First-principles data

* NaGaSe2 in P-3m1: DSH calculated band gap 1.97 eV
* monoclinic Ba₆S₅Te in C2/m: r2SCAN meta-GGA (remark: doubtful) electron effective mass 0.44 m_e
* monoclinic BiO₃Sc in Cc, +3% equibiaxial strain in (001): PET-OMAD-S (machine-learned potential) volume 14.0 Å³/atom [experiment: unstrained BiO3Sc (C2): volume 13.73 Å³/atom (diffraction)]
* monoclinic SSeTeZn₃ in Cm, strained +1.12% in shear between [001] and [010]: r2SCAN meta-GGA calculated band gap 1.62 eV
* Au2In2SnSb in R3m: GGA-PBEsol volume 24.3 Å³/atom
* tetragonal Ta₂W in P4/nmm: PET-OMat-S (machine-learned potential) formation energy -0.04 eV/atom
* monoclinic FO₃SeY in P2₁/m, uniaxial strain ∥ [100]: -0.75%: evGW0@PBEsol calculated band gap 6.73 eV
* Ti3NbRu in R3m: PET-OMat-S (machine-learned potential) shear modulus (Hill average) 49.84 GPa, Young's modulus (Hill average) 133.8 GPa, highest zone-centre vibration of the computed cell 235.1 cm⁻¹, energy of mixing from Ti4Ru and Nb4Ru in the R-3m structure -2.864 meV/atom, Poisson's ratio (Hill average) 0.343, longitudinal speed of sound in a polycrystal 5.500 km/s